orthorhombic Ga₂AlAs₃ in No. 44, +0.8% uniaxial strain along [010] by PBE+D3 → average volume per atom 23.4 Å³/atom
tetragonal MgMn₃S₄ in No. 115 by DFT (PBEsol) → average volume per atom 20.1 Å³/atom
Sc3AlN4 in P-43m by LAK → average volume per atom 13.7 Å³/atom
hexagonal Ba₂Cu₂PSb in No. 187, +1% biaxial strain in the (0001) plane by PET-OMat-S (machine-learned potential) → average volume per atom 27.0 Å³/atom
cubic Li₂AgIn in No. 216 by SCAN → average volume per atom 17.1 Å³/atom; vs experiment: volume 17.74 Å³/atom (diffraction)
monoclinic Na₄GeO₃ in No. 9 by MACE-MPA-0 (machine-learned potential) → average volume per atom 16.0 Å³/atom
tetragonal PbTiO3 in P4mm by AM05 (remark: doubtful: it relaxed to a cell whose proportions differ from the given one's by over 8%) → average volume per atom 13.3 Å³/atom; vs experiment: volume 12.67 Å³/atom (158 K, diffraction)
monoclinic TaWSi₄ in No. 12, -3% uniaxial strain along [100] by SevenNet-l3i5 (machine-learned potential) → average volume per atom 14.1 Å³/atom